Computed values

Formula; Symmetry; System; Method; Remark; Result; experiment
hexagonal Ti3Co; P6_3/mmc, no. 194; -; DFT (LDA); doubtful: it includes the strain energy of another functional's geometry; formation enthalpy -0.05 eV/atom; -
In3AlAs2Sb2; P3m1; at 2 GPa; DFT-PBEsol; without LO-TO splitting; maximum zone-center phonon frequency (no LO-TO splitting) 338 cm-1; -
InS; Fmm2; -; vdW-DF3-opt2; -; cell volume per atom 26.7 Å3/atom; InS (Pnnm): volume 23.29 Å³/atom (diffraction)
tetragonal Cr2Zn; I4/mmm, no. 139; -; DFT (r2SCAN); "not the ground state; doubtful"; formation enthalpy 0.34 eV/atom; -
rhombohedral BiGaO3; R-3, no. 148; -; rVV10; doubtful: it relaxed to a cell whose proportions differ from the given one's by over 8%; calculated smallest valence-to-conduction band gap at the same k-point 2.826 eV; -
rhombohedral Lu2O2HF; R3m, no. 160; -; DFT (r2SCAN); -; cell volume per atom 12.1 Å3/atom; -
TiTa2Ru3; P4/mmm; -; DFT (r2SCAN); -; cell volume per atom 15.3 Å3/atom; -
tetragonal Ru2PtGa4; I4/mmm, no. 139; -; hybrid DFT (HSE06); -; "density of states N(E) averaged over approximately EF ± 0.2 eV 0.282 states/eV per atom; Hill shear modulus 83.31 GPa; isotropic Young's modulus in the Voigt–Reuss–Hill (VRH) scheme 217.0 GPa; elastic stiffness c11 281.1 GPa; elastic stiffness c12 127.2 GPa; elastic stiffness c13 136.1 GPa"; -
ScPO4; P21/c; -; MGGAC; -; effective mass of electrons 1.52 m₀; -
ilmenite NiTiO3; R-3; +4.5% uniaxial strain along [1-100]; rigid-ion Morse (force field); not the ground state; "E_strain 15.37 meV atom⁻¹; applied uniaxial stress (σ > 0 for tension) 10.00 GPa"; -
tetragonal BaMnGe; P4/nmm, no. 129; -; r2SCAN+rVV10; -; net magnetic moment μ 1.35 μB per atom; -
triclinic Rb2Ga2Br5Cl; P1, no. 1; -; DFT-PBEsol; -; compression modulus 8 GPa; -
orthorhombic K2PdSe2; Immm, no. 71; -; PBEsol+DMFT; -; "largest persistent d-electron local moment in the paramagnet 0.012 μB; largest equal-time local magnetic moment of any d shell 0.737 μB"; -
cubic LiHfIrSi; F-43m, no. 216; -; DFT-PBEsol; -; calculated bandgap 1.68 eV; -
tetragonal Mo2IrSi3; P4/mmm, no. 123; +2% biaxial strain in the (110) plane; hybrid DFT (HSE06); -; "density of states N(E) averaged over approximately EF ± 0.2 eV 0.515 states/eV per atom; E_strain 9.092 meV atom⁻¹; half-trace of the in-plane stress tensor (compression negative) 5.223 GPa"; -
tetragonal Ni5Ag; P4/mmm, no. 123; -; PET-OMat-S (machine-learned potential); without LO-TO splitting; maximum zone-center phonon frequency (no LO-TO splitting) 275 cm-1; -
TaNb3As2P2; Cm; -1.2% biaxial strain in the (001) plane; DFT (r2SCAN); without LO-TO splitting; maximum zone-center phonon frequency (no LO-TO splitting) 394 cm-1; -
tetragonal beryllium selenide; P4_2/mnm, no. 136; +2% uniaxial strain along [001], other dimensions held; GFN1-xTB (tight binding); without LO-TO splitting; maximum zone-center phonon frequency (no LO-TO splitting) 595 cm-1; BeSe (F-43m): highest zone-centre phonon 501 cm⁻¹ (film, Raman scattering)
cubic Ru3Rh; Pm-3m, no. 221; -; DFT (LDA); -; "density of states N(E) averaged over approximately EF ± 0.4 eV 0.996 states/eV per atom; Hill shear modulus 222.6 GPa; isotropic Young's modulus in the Voigt–Reuss–Hill (VRH) scheme 550.7 GPa; maximum phonon frequency at Γ (simulation cell) 188.1 cm-1; ΔE_mix vs. Fm-3m Rh and Fm-3m Ru -10.16 meV atom⁻¹; polycrystalline Poisson's ratio ν (Hill average) 0.237"; -
tetragonal NaCaAsO4; I-4, no. 82; -; hybrid DFT (HSE06); -; "ρ_calc 2.692 g/cm^3; ⟨dNN⟩ 1.868 Å; lattice parameter a 5.551 Å; cell parameter along the c axis 8.085 Å; average of the 4 shortest interatomic distances from the Ca site 2.257 Å"; -
trigonal Zn3Hg3Se5Te; P3m1, no. 156; -; PET-OMAD-S (machine-learned potential); -; "elastic stiffness c44 17.64 GPa; polycrystalline Poisson's ratio ν (Hill average) 0.342; polycrystalline longitudinal sound velocity 3.311 km s⁻¹; shear sound speed (polycrystalline) 1.621 km s⁻¹; Debye characteristic temperature from elastic data 182.2 K"; -
tetragonal MgNb2Rh3; P4/mmm, no. 123; -; hybrid DFT (HSE06); -; compression modulus 178 GPa; -
cubic CsRbAuBr; F-43m, no. 216; -; OFR2; -; cell volume per atom 35.9 Å3/atom; -
triclinic Mo3WSe12; P-1, no. 2; -; PET-MAD-S 1.6 (machine-learned potential); -; compression modulus 62 GPa; -
tetragonal Al4NP2Sb; P-4m2, no. 115; +1.6% biaxial strain in the (110) plane; AM05; -; "E_strain 4.122 meV atom⁻¹; half-trace of the in-plane stress tensor (compression negative) 2.164 GPa"; -
Ca2CdWO6; R3; -; PET-OMat-S (machine-learned potential); -; "elastic stiffness c44 36.24 GPa; polycrystalline Poisson's ratio ν (Hill average) 0.331; polycrystalline longitudinal sound velocity 5.299 km s⁻¹; shear sound speed (polycrystalline) 2.661 km s⁻¹; Debye characteristic temperature from elastic data 370.9 K"; -
cubic ZnPd2In; Fm-3m, no. 225; -; DFT-PBEsol; without LO-TO splitting; maximum zone-center phonon frequency (no LO-TO splitting) 177 cm-1; -
Zr2InN; P63/mmc; +1.5% biaxial strain in the (0001) plane; r2SCAN+SOC; -; cell volume per atom 17.8 Å3/atom; -
HfPt2Se6; R-3; on the lattice of HfPt2S6; r2SCAN+D3(BJ); without LO-TO splitting; maximum zone-center phonon frequency (no LO-TO splitting) 250 cm-1; -
Tl3SeCl; C2/m; on the lattice of Tl3SCl; r2SCAN+rVV10; -; calculated smallest valence-to-conduction band gap at the same k-point 1.163 eV; -
TaTi3Si4; Pmm2; -; vdW-DF3-opt2; -; density of states N(E) averaged over approximately EF ± 0.2 eV 0.472 states/eV per atom; -
rhombohedral RbK2ScBr6; R3, no. 146; -; MACE-MPA-0 (machine-learned potential); -; cell volume per atom 39.7 Å3/atom; -